- skutterudite CeFe4P12: LAK net magnetization 0.00 Bohr magnetons per atom
- A15 niobium-three-tin (space group Pm-3n): BEEF-vdW net magnetization 0.00 Bohr magnetons per atom
- Zr2Co (space group I4/mcm): r2SCAN+D4 (remark: in its own antiferromagnetic order) net magnetization 0.00 Bohr magnetons per atom
- CeSi (cerium monosilicide) (space group Pnma): GGA-PBE net magnetization 0.41 Bohr magnetons per atom [lab value: saturation moment per atom 0.875 μB (orthorhombic FeB-type, single crystal)]
- Ba2GdInTe5 (space group Cmc21): BEEF-vdW (remark: in its own antiferromagnetic order) net magnetization 0.00 Bohr magnetons per atom
- full-Heusler Co2FeGe: optB86b-vdW net magnetization 1.38 Bohr magnetons per atom [lab value: saturation moment per atom 1.48 μB (Heusler)]
- EuWO4 (space group I41/a): r2SCAN+D3 (remark: D3 may have made this false) net magnetization 1.17 Bohr magnetons per atom
- LaNi12B6 (space group Cmc21): vdW-DF-cx net magnetization 0.00 Bohr magnetons per atom
- CuSiO3·H2O dioptase: optB86b-vdW (remark: in its own antiferromagnetic order) net magnetization 0.00 Bohr magnetons per atom
- NaFeO2 (space group Pna21): HSE06+D3 (remark: in its own antiferromagnetic order) net magnetization 0.00 Bohr magnetons per atom [lab value: NaFeO2 (R-3m): saturation moment per atom 1.25 μB (in a saturating field, pulsed-field magnetization to 25 T)]
- covellite copper(II) sulphide (space group P63/mmc): optB88-vdW net magnetization 0.00 Bohr magnetons per atom
- full-Heusler Ni2TiIn: vdW-DF2 net magnetization 0.00 Bohr magnetons per atom
- Heusler Ni2ZrAl: B3LYP net magnetization 0.00 Bohr magnetons per atom
- CeAl2 (space group Fd-3m): HSE06+D3 (remark: in its own antiferromagnetic order) net magnetization 0.00 Bohr magnetons per atom
- ZnCr2Se4 (space group Fd-3m): r2SCAN-L (remark: in its own antiferromagnetic order) net magnetization 0.00 Bohr magnetons per atom [lab value: saturation moment per atom 0.82 μB (spinel, in a saturating field, 5 K, magnetometry)]
- V5Ge3 (space group I4/mcm): r2SCAN+D4 (remark: in its own antiferromagnetic order) net magnetization 0.00 Bohr magnetons per atom
- MnPd (space group Pm-3m): rev-vdW-DF2 (remark: in its own antiferromagnetic order) net magnetization 0.00 Bohr magnetons per atom
- LuCo3 (space group R-3m): PBE+D3 net magnetization 0.90 Bohr magnetons per atom
- half-Heusler MnPtSn (space group F-43m): LAK net magnetization 1.31 Bohr magnetons per atom [lab value: saturation moment per atom 1.14 μB (C1b)]
- millerite (NiS) (space group R3m): GGA-PBE net magnetization 0.00 Bohr magnetons per atom
- rutile chromium(IV) oxide (space group P42/mnm): r2SCAN+rVV10 net magnetization 0.67 Bohr magnetons per atom [lab value: saturation moment per atom 0.677 μB]
- kagome-staircase nickel orthovanadate: r2SCANh net magnetization 0.15 Bohr magnetons per atom
- alpha-cerium dicarbide: revPBE+D3 net magnetization 0.00 Bohr magnetons per atom
- Heusler Ni2HfAl: vdW-DF3-opt2 net magnetization 0.00 Bohr magnetons per atom
- orthoferrite samarium ferrite: DFT-LDA (remark: 4f moments left out) net magnetization 0.48 Bohr magnetons per atom [lab value: saturation moment per atom 0.0082 μB (orthoferrite, in a saturating field, weak ferromagnetic moment of canted antiferromagnet)]
- Mn3O4 (space group I41/amd): HSEsol (remark: in its own antiferromagnetic order) net magnetization 0.00 Bohr magnetons per atom [lab value: saturation moment per atom 0.264 μB (body-centred tetragonal, 0 K)]
- layered LiVO2 (space group R-3m): r2SCAN+D3 (remark: in its own antiferromagnetic order) net magnetization 0.00 Bohr magnetons per atom
- Co3Al2Si3O12 (space group Ia-3d): r2SCAN0 (remark: in its own antiferromagnetic order) net magnetization 0.00 Bohr magnetons per atom
- LaCoGe3 (space group I4mm): GGA-PBEsol net magnetization 0.00 Bohr magnetons per atom
- Ca3Fe2Si3O12 (space group Ia-3d): PBE+U (remark: in its own antiferromagnetic order) net magnetization 0.00 Bohr magnetons per atom
- thiospinel CuV2S4: BLYP (remark: in its own antiferromagnetic order) net magnetization 0.00 Bohr magnetons per atom
- α-lithium iridate (space group C2/m): AM05 net magnetization 0.00 Bohr magnetons per atom